DFT results

Within LDA, CdHg3Te4 in I-42m (remark: doubtful: it includes the strain energy of another functional's geometry) is found to have a ΔEf of -0.19 eV/atom.
orthorhombic V₅CdC₂ in Immm was studied in PET-OMat-S (machine-learned potential), where its ΔEf equals -0.22 eV/atom.
hexagonal rhodium monoarsenide in P6₃/mmc was studied in LDA, where its ΔEf equals -0.40 eV/atom.
cubic BaPbGe₂O₆ in Fm3̄m was studied in HSE, where its ΔEf equals -1.77 eV/atom.
tetragonal YbPd₅Al₂ in I4/mmm was studied in r²SCAN, where its ΔEf equals -0.95 eV/atom.
Hg4PbTe5 in R-3m was studied in PET-OMat-S (machine-learned potential), where its ΔEf equals -0.07 eV/atom.
Nb4MnCrB4 in P4/m was studied in GGA-PBEsol, where its ΔEf equals -0.69 eV/atom.
Within r²SCAN, tetragonal V₃MoC₄ in P4/mmm is found to have a ΔEf of -0.41 eV/atom.
trigonal Sc₃ZrIn₂C₂ in P3̄m1 was studied in MS-PBEl (remark: doubtful: it includes the strain energy of another functional's geometry), where its ΔEf equals -0.65 eV/atom.
Within GGA-PBEsol, Ni3In in I4/mmm is found to have a ΔEf of -0.08 eV/atom. Measurements on Ni3In (P63/mmc) find a formation enthalpy of -46.93 kJ/mol (298.15 K, experimental value quoted from Schmid).
monoclinic RbAuH₂S₂ in Pm was studied in rev-vdW-DF2, where its ΔEf equals -0.39 eV/atom.
monoclinic La₃Tl₄Sn₂ in C2/m was studied in WC (remark: doubtful: it includes the strain energy of another functional's geometry), where its ΔEf equals -0.49 eV/atom.